{"compound": "Bi2O3", "space_group": "Fd-3m, cubic", "method": "PBE", "mean atomic volume [Å³/atom]": 19.0, "measured": "Bi2O3 (P-421c): volume = 16.91 Å³/atom (diffraction)"}
{"compound": "CsCoSnO4", "space_group": "Pmmn, orthorhombic", "method": "r²SCAN+rVV10", "net magnetic moment μ [μB per atom]": 0.00}
{"compound": "Na2ReCl6", "space_group": "P-1", "method": "r²SCAN+rVV10", "E_f [eV atom⁻¹]": -1.40}
{"compound": "MgBe2P2", "space_group": "P-3m1, trigonal", "method": "r²SCAN+rVV10", "mass density [g cm⁻³]": 2.44, "energy above the convex hull of competing phases [meV per atom]": -89, "atomization energy per atom [eV atom⁻¹]": 3.92}